- Sc2IrPt3Ge4 (P-4m2), 193Ir Mössbauer spectrum: r²SCAN quadrupole splitting ΔEQ of Ir -0.70 mm/s, electric field gradient (EFG) Vzz at iridium nuclei -4.54 ×10²¹ V/m², ηQ(Ir) 0.00
- sulvanite Cu3NbSe4 (P-43m), on the r2SCAN structure: G₀W₀@HSE06 calculated minimum vertical gap between the valence and conduction bands 3.01 eV; vs measured: smallest direct gap = 2.45 eV (powder, optical absorption)
- EuFe4Al8 (No. 139): r²SCAN+U asymptotic Curie temperature 163 K, spin wave (SW) bandwidth WSW 461 meV; vs measured: Curie-Weiss temperature = -148 K (ThMn12 type)
- BaLa2TiN4 (No. 63): HSE06+SOC intrinsic Seebeck coefficient at 900 K with DOS scattering -1104 uV/K
- Ba3SrO4 (No. 65), strontium self-interstitial (Sr_i), in the growth that favours it most: r²SCAN with HSE06 band edges (remark: further charges may be stable) formation energy (charge +2, Fermi level at VBM) -2.56 eV, formation energy (charge +1, Fermi level at VBM) 0.83 eV
- C13H5Cl4N2S (No. 2): r²SCAN+rVV10 energy above the ground-state hull 307 meV/atom, cohesive energy 5.15 eV atom⁻¹
- scheelite-type KTcO4 (No. 88), potassium self-interstitial (K_i), in the growth that favours it most: r²SCAN with HSE06 band edges (remark: further charges may be stable) formation energy (charge +1, Fermi level at VBM) -2.41 eV, formation energy (charge 0, Fermi level at VBM) 0.62 eV
- CsMgAuS2 (No. 67): r²SCAN+rVV10 electric field gradient (EFG) Vzz at gold nuclei -52.4 ×10²¹ V/m², ηQ(Au) 0.52, Au NQCC (absolute value) 693 MHz, highest pure quadrupole resonance frequency of gold 362 MHz